Simulation summary

compound & space group & system & method & remark & calculated electronic band gap [eV] & measured \\
\hline
ZrRhCuIn & - & (110) thin film, ~9 Å thick, outermost Cu replaced by Ag & hybrid DFT (HSE06) & - & 0.0 & - \\
rhombohedral YHBrI & R3m, #160 & freestanding sheet, 2 monolayers & HSEsol & - & 4.1 & - \\
trigonal TiNb$_{2}$Ru$_{3}$ & P-3m1, #164 & - & HSEsol & - & 0.0 & - \\
orthorhombic VSnS$_{4}$ & Imma, #74 & (110)-oriented surface, d$_{slab}$ = 7.4 Å & hybrid DFT (HSE06) & - & 0.0 & - \\
orthorhombic CsCuSe & Cmcm, #63 & (100)-oriented surface, d$_{slab}$ = 10.9 Å & DFT (r2SCAN) & - & 1.1 & - \\
orthorhombic Ni$_{2}$AuZn & Pmmn, #59 & - & PBEsol+DMFT & - & 0.0 & - \\
orthorhombic In$_{2}$Al$_{2}$PSbAs$_{2}$ & Cmm2, #35 & - & hybrid DFT (HSE06) & - & 1.1 & - \\
YZnNiGe2 & I-4m2 & (100) surface, 6.0 Å film & hybrid DFT (HSE06) & - & 0.0 & - \\
In5AlAs6 & R3 & - & vdW-DF-C09 & doubtful: the gap is so narrow that the bands may be crossed or inverted & 0.0 & - \\
cubic Cu$_{3}$Si & Pm-3m, #221 & (111)-oriented surface, d$_{slab}$ = 8.3 Å & DFT (LDA) & - & 0.0 & - \\
monoclinic ZnTaVO$_{6}$ & Cm, #8 & - & PBEsol+U & - & 2.4 & - \\
tetragonal BeZnGe$_{2}$As$_{4}$ & I-4, #82 & - & hybrid DFT (HSE06) & - & 1.3 & - \\
rhombohedral Hf$_{3}$ZrC$_{2}$N$_{2}$ & R3m, #160 & (11-20)-oriented surface, d$_{slab}$ = 8.1 Å & HISS & - & 0.0 & - \\
monoclinic Be$_{8}$Se$_{5}$O$_{3}$ & Cm, #8 & - & hybrid DFT (HSE06) & - & 2.9 & - \\
L10 AuCu & - & (101)-oriented surface, d$_{slab}$ = 6.6 Å & WC & - & 0.0 & - \\
trigonal Li$_{14}$Mn$_{2}$O$_{9}$ & P-3, #147 & - & hybrid DFT (HSE06) & - & 3.9 & - \\
tetragonal HfZrTi$_{2}$O$_{8}$ & P422, #89 & - & hybrid DFT (HSE06) & - & 4.6 & - \\
orthorhombic LaNi$_{2}$SbN & Cmcm, #63 & (100)-oriented surface, d$_{slab}$ = 5.6 Å & BLYP & - & 0.0 & - \\
hexagonal SrTe & P6$_{3}$/mmc, #194 & (10-10)-oriented surface, d$_{slab}$ = 15.9 Å & DFT-PBEsol & - & 1.7 & bulk SrTe (Fm-3m): smallest direct gap 3.6 eV (optical spectroscopy) \\
tetragonal MgSeO$_{4}$ & I-4, #82 & (100)-oriented surface, d$_{slab}$ = 10.8 Å & N12-SX & - & 5.5 & - \\
Cr4CuTe8 & F-43m & - & hybrid DFT (HSE06) & - & 0.0 & - \\
cubic SnAu & Pm-3m, #221 & - & hybrid DFT (HSE06) & - & 0.0 & SnAu (B8_1, P63/mmc): band gap 0 eV (a metal, no gap) \\
orthorhombic HfZrCuSi$_{4}$ & Cmcm, #63 & (001)-oriented surface, d$_{slab}$ = 9.1 Å & DFT-PBEsol & - & 0.0 & - \\
tetragonal Co$_{3}$Pt & I4/mmm, #139 & (100)-oriented surface, d$_{slab}$ = 5.4 Å & HSEsol & - & 0.0 & - \\
BaSO4 & Pnma & (100) surface, 13.3 Å film & DFT (LDA) & - & 4.6 & - \\
tetragonal BeCN$_{2}$ & I-42d, #122 & (110)-oriented surface, d$_{slab}$ = 8.1 Å & hybrid DFT (HSE06) & - & 5.9 & - \\
hexagonal WTe$_{2}$ & P-6m2, #187 & freestanding sheet, 2 monolayers & hybrid DFT (HSE06) & - & 1.4 & WTe2 (1T', 6-layer polytype): band gap 0.06 eV (quantum spin Hall monolayer on bilayer graphene/6H-SiC, ARPES) \\
monoclinic CoPt$_{2}$Ge$_{4}$ & C2/m, #12 & (110)-oriented surface, d$_{slab}$ = 9.5 Å & hybrid DFT (HSE06) & - & 0.0 & - \\
orthorhombic HfNb$_{2}$B$_{4}$ & Immm, #71 & (010)-oriented surface, d$_{slab}$ = 8.3 Å & hybrid DFT (HSE06) & - & 0.0 & - \\
orthorhombic SrAu$_{2}$SnSe$_{4}$ & I222, #23 & (010)-oriented surface, d$_{slab}$ = 11.8 Å & DFT (r2SCAN) & - & 1.5 & - \\
ZrTiSi & - & (001) thin film, slab thickness of about 7 Å, indexed in the ordered cell, Zr atoms nearest the surface replaced with Hf & WC & - & 0.0 & - \\
trigonal Y$_{3}$AuZn$_{2}$ & P-3m1, #164 & (11-20)-oriented surface, d$_{slab}$ = 7.5 Å & hybrid DFT (HSE06) & - & 0.0 & - \\